TiS5 [Cmcm] was studied in r²SCAN+rVV10, where its formation energy equals -0.67 eV per atom.
orthorhombic Na3NiH5 [Cmcm, No. 63] was studied in r²SCAN, where its formation energy equals -0.25 eV per atom.
ScIn3S6 [R3] was studied in r²SCAN, where its formation energy equals -1.09 eV per atom.
Within r²SCAN+rVV10, trigonal WMo2Se2S4 [P3m1, No. 156] is found to have a formation energy of -0.85 eV per atom.
monoclinic Dy2Cr2C3 [C2/m, No. 12] was studied in r²SCAN, where its formation energy equals -0.37 eV per atom.
monoclinic ZnMnF4 [P21/c, No. 14] was studied in r²SCAN+U, where its formation energy equals -2.78 eV per atom.
orthorhombic Zr4CO [Pnc2, No. 30] was studied in r²SCAN, where its formation energy equals -1.31 eV per atom.
tetragonal Ca4Al6O12(SO4) [I-4, No. 82] was studied in r²SCAN, where its formation energy equals -3.10 eV per atom. In the lab, Ca4Al6O12(SO4) (mainly orthorhombic ye'elimite with minor cubic polymorph, Pcc2) shows a formation enthalpy of -8524 kJ/mol, or -3.272 eV/atom (powder, 298.15 K).
orthorhombic InV2O5 [Cmcm, No. 63] was studied in r²SCAN+U, where its formation energy equals -2.28 eV per atom.
RbSbO2 [C2/c] was studied in r²SCAN, where its formation energy equals -1.63 eV per atom.
Within r²SCAN, monoclinic BaAu2(SO4)4 [C2/m, No. 12] is found to have a formation energy of -1.37 eV per atom.
Within r²SCAN, monoclinic Ag5AuF4 [Cm, No. 8] is found to have a formation energy of -0.92 eV per atom.